| Compound | Space group | Case | Method | Remark | Result | experiment |
|---|---|---|---|---|---|---|
| Zr2HfC3 | P-3m1 | - | r2SCAN meta-GGA | - | E_form -1.09 eV per atom | - |
| lithium iodide (LiI) | #225 | - | rev-vdW-DF2 | - | volume 27.1 Å³/atom | volume 27.00 Å³/atom (diffraction) |
| 2H-LiNbS2 | P63/mmc | -1% uniaxial strain along [0001] | HSE06 hybrid DFT | - | calculated minimum direct band gap 2.184 eV | - |
| fluorite-type lutetium dihydride | #225 | at 2 gigapascals | DFT (PBEsol) | - | unit-cell edge length a 4.926 angstrom; density 9.836 g/cc; average nearest-neighbor distance ⟨dNN⟩ 2.133 angstrom; shortest bond length from Lu to its first coordination sphere 2.133 angstrom; distance from Lu to its farthest first-shell neighbor 2.133 angstrom; volume change -1.934 % | LuH2 (fluorite type, Fm-3m) at ambient pressure: a = 5.033 Å; LuH2 (fluorite, Fm-3m) at ambient pressure: density 9.22 g/cm³ |
| ordered Cd0.5Zn0.5S | #115 | - | DFT (PBEsol) | - | volume 21.9 Å³/atom | - |
| Si2N2O | Cmc21 | - | PBE+D3 | doubtful: it includes the strain energy of another functional's geometry | E_form -1.67 eV per atom | formation enthalpy -887.5 kJ/mol (sinoite, 298.15 K) |
| IrAgCu2 | #156 | - | r2SCAN meta-GGA | - | lowest optical phonon frequency at Γ (imaginary shown as negative) 51.44 cm-1 | - |
| Sn3PbO8 | #71 | - | DFT (PBEsol) | - | bulk elastic modulus 175 GPa | - |
| ordered Mg0.5Zn0.5Se | #160 | - | DFT (PBEsol) | - | unit-cell edge length a 4.084 angstrom; c lattice constant 20.14 angstrom; density 4.242 g/cc; average nearest-neighbor distance ⟨dNN⟩ 2.473 angstrom | - |
| Ti2MoCN2 | I4mm | - | r2SCAN meta-GGA | - | average DOS within approximately ±0.2 eV of the Fermi level 0.422 states/eV per atom; orientationally averaged unscreened plasma frequency 6.248 eV; unscreened plasma energy in the basal plane 7.468 eV; Drude ħω_p (c-axis component) 2.359 eV; direction-averaged resistivity scaling figure of merit (ρ0λ) 7.920 10⁻¹⁶ Ω m²; basal-plane resistivity scaling figure of merit (ρ0λ) 5.696 10⁻¹⁶ Ω m² | - |
| zinc-blende AlP | F-43m | +1% biaxial strain in the (001) plane, other dimensions held | revPBE+D3 | doubtful: the result may have an error that comes from the set-up or the analysis | electron effective mass m* 0.34 m₀ | - |
| AgCuAl3 | #156 | - | DFT (PBEsol) | without LO-TO splitting | highest-frequency Γ mode without LO–TO splitting 336 cm-1 | - |
| alpha-titanium | - | - | DFT (PBEsol) | without LO-TO splitting | highest-frequency Γ mode without LO–TO splitting 192 cm-1 | - |
| B2NP | P-4m2 | - | DFT (PBEsol) | - | volume 8.6 Å³/atom | - |
| cubic strontium dichloride | - | - | PET-OMAD-S+D3(BJ) (machine-learned potential) | - | volume 26.5 Å³/atom | volume 28.23 Å³/atom (diffraction) |
| wurtzite cadmium monosulfide | - | - | DFT (PBEsol) | - | lowest optical phonon frequency at Γ (imaginary shown as negative) 44.10 cm-1; average lattice thermal conductivity at room temperature 13.77 W/(m·K); basal-plane (⊥ c) lattice thermal conductivity at room temperature 13.57 W/(m·K); lattice thermal conductivity κL along c at room temperature 14.17 W/(m·K); average lattice thermal conductivity of the isotopically pure crystal at room temperature 14.50 W/(m·K) | thermal conductivity 15.9 W/(m K) (287 K), thermal conductivity 14 W/(m K) (greenockite, in the basal plane), thermal conductivity 16 W/(m K) (greenockite, along c) |